First-principles data

crystal	space group	case	functional	average volume per atom [Å³/atom]	measured
silicon monoselenide (SiSe)	No. 62	-	r²SCAN+rVV10	22	-
MgCd$_7$Zn$_8$Se$_8$S$_8$	No. 1	-	r2SCAN	24	-
rhombohedral sodium niobium oxide	No. 161	-	HSEsol	12	volume 11.93 Å³/atom (84 K, diffraction)
monteponite (cadmium(II) oxide)	-	-	r2SCAN	13	volume 12.94 Å³/atom (diffraction)
Sn$_3$S$_4$	No. 12	-	HSE06+D3	23	-
Sr7W16SbO48	P1	-	HSE06	14	-
pyrochlore La2Hf2O7	Fd-3m	-	r2SCAN	14	-
rock-salt CaTe	Fm-3m	-	r²SCAN+rVV10	32	volume 31.93 Å³/atom (diffraction)
NbWO$_5$	No. 15	-	r²SCAN+U	12	-
indium(III) fluoride (InF$_3$)	No. 167	spin-restricted	r2SCAN	15	InF3 (R-3c): volume 15.19 Å³/atom (diffraction)
Mn4FeGe3	P6322	-	r2SCAN	14	-
Hf$_2$In$_3$C$_4$	No. 194	-	r2SCAN	15	-
Cu5Zn8	I-43m	-	r2SCAN	13	volume 13.46 Å³/atom (diffraction)
KGe$_{26}$Te$_{27}$	No. 225	spin-restricted	HSEsol	26	-
FeCo5	Cmmm	-	r2SCAN	11	-
CaSc$_2$Au$_3$	No. 123	-	r2SCAN	21	-